First-principles data

compound & symmetry & case & theory & remark & result & measured \\
\hline
ordered CdSe$_{0.2}$Te$_{0.8}$ & No. 160 & - & DFT-HSE06 & - & computed lowest direct bandgap 1.234 eV & CdSe0.2Te0.8 (alloy, F-43m): band gap = 1.43 eV (photoluminescence) \\
Li$_2$TiO$_3$ & No. 44 & - & PET-MAD-S 1.6 (machine-learned potential) & - & average volume per atom 9 Å³/atom & Li2TiO3 (C2/c): volume = 8.86 Å³/atom (diffraction) \\
CaMg$_2$S$_3$ & No. 71 & - & TASK & doubtful & m$_e$* 0.44 mₑ & - \\
ordered Ba$_{0.25}$Sr$_{0.75}$S & No. 123 & - & DFT-HSE06 & - & E$_f$ -2.3 eV atom⁻¹ & - \\
TaMo$_3$ & No. 71 & - & DFT-HSE06 & - & electronic DOS in a window of about ±0.2 eV centered on the Fermi energy 0.366 states/eV per atom; ⟨v$_F$⟩ 8.614 10⁵ m/s & - \\
MgGa$_2$SeS$_2$Te & No. 1 & - & DFT-PBEsol & - & lowest Γ-point phonon frequency excluding acoustic modes (imaginary reported as negative) 71.04 cm-1; average electronic part of the relative permittivity 6.791; static refractive index n(0) averaged over directions 2.606 & - \\
LiCuGa$_2$SeS$_3$ & No. 8 & - & r2SCAN+D3(BJ)-ATM & - & LiCuGa$_2$Se$_4$–LiCuGa$_2$S$_4$ mixing energy (I$\bar{4}$2m endmembers as reference) 3.462 meV atom⁻¹ & - \\
Ru2GeZn & P4/mmm & - & PET-OMat-S (machine-learned potential) & - & bulk modulus B 181 GPa & - \\
Ga2AlB2N5 & Cm & - & r2SCAN+D3(BJ) & - & E$_f$ -0.9 eV atom⁻¹ & - \\
L12 TaCo3 & Pm-3m & +0.8% biaxial strain in the (111) plane & mBEEF & - & electronic DOS in a window of about ±0.2 eV centered on the Fermi energy 0.629 states/eV per atom; ⟨v$_F$⟩ 3.091 10⁵ m/s; E(ε) − E(0) 2.280 meV atom⁻¹; avg. in-plane stress (+ = tension) 4.511 GPa & - \\
Si$_3$C & No. 160 & at p = 5 GPa & DFT-r2SCAN & - & mean nearest-neighbour distance 2.001 angstrom; shortest Si–X distance (X in the first shell) 1.893 angstrom; longest Si–neighbour distance in the first coordination sphere 2.312 angstrom & - \\
PbZn$_4$Te$_3$Se$_2$ & No. 12 & - & DFT-r2SCAN & - & ρ 7.078 g cm⁻³; mean nearest-neighbour distance 2.710 angstrom; lattice parameter a 13.60 angstrom; lattice constant b 4.112 angstrom; lattice parameter c 9.950 angstrom; conventional unit cell angle β 121.6 deg & - \\
Cu$_4$ZnAl & No. 12 & ε$_{biax}$ = -1.5% in the (100) plane & DFT-r2SCAN & doubtful: it relaxed to a cell whose proportions differ from the given one's by over 8% & lowest Γ-point phonon frequency excluding acoustic modes (imaginary reported as negative) 106.5 cm-1 & - \\
NbSnS$_2$Se$_2$ & No. 187 & - & rVV10 & - & electronic DOS in a window of about ±0.2 eV centered on the Fermi energy 0.647 states/eV per atom & - \\
SrZnO$_2$ & No. 62 & at p = 4 GPa & DFT-r2SCAN & - & lowest Γ-point phonon frequency excluding acoustic modes (imaginary reported as negative) 39.87 cm-1 & - \\
YLuPdZnO$_6$ & No. 146 & - & MACE-MPA-0 (machine-learned potential) & - & Hill shear modulus 43.93 GPa; VRH Young's modulus 116.9 GPa; highest zone-center phonon frequency of the computed cell 560.4 cm-1; Y$_2$PdZnO$_6$–Lu$_2$PdZnO$_6$ mixing energy (R$\bar{3}$ endmembers as reference) 4.238 meV atom⁻¹; polycrystalline Poisson's ratio ν (Hill average) 0.331; longitudinal sound speed in the polycrystalline material 4.925 km/s & - \\
CeSnO4 & P4/mmm & -4.5% biaxial strain in the (001) plane, other dimensions held & DFT-r2SCAN & without LO-TO splitting & top zone-centre optical mode 677 cm-1 & - \\
In6Al2Sb5As3 & Cm & - & DFT-r2SCAN & - & E$_f$ -0.3 eV atom⁻¹ & - \\
CaPdTe & No. 216 & - & B1WC & - & computed band gap 1.0 eV & - \\
CrCo3 & Pm-3m & - & DFT-r2SCAN & - & average volume per atom 12 Å³/atom & - \\
GeAsSe & No. 52 & ε$_{biax}$ = -1.5% in the (001) plane & PET-MAD-S 1.6+D3(BJ) (machine-learned potential) & - & E(ε) − E(0) 3.363 meV atom⁻¹; avg. in-plane stress (+ = tension) -1.420 GPa & - \\
CaRu$_2$Sb$_2$ & No. 139 & - & PET-OMat-S (machine-learned potential) & - & Hill shear modulus 34.05 GPa; VRH Young's modulus 89.89 GPa; C$_{11}$ 146.1 GPa; C$_{12}$ 66.77 GPa; C$_{13}$ 51.21 GPa; C$_{33}$ 123.8 GPa & - \\
Ag$_2$CdGeSe$_2$Te$_2$ & No. 42 & - & DFT (LDA) & doubtful: it includes the strain energy of another functional's geometry & E$_f$ -0.1 eV atom⁻¹ & - \\
ordered BaZn$_{0.5}$Cd$_{0.5}$ & No. 225 & - & DFT-r2SCAN & - & ρ 5.202 g cm⁻³; mean nearest-neighbour distance 3.606 angstrom; lattice parameter a 8.329 angstrom; mean distance between the cadmium site and the 8 closest atoms 3.606 angstrom & - \\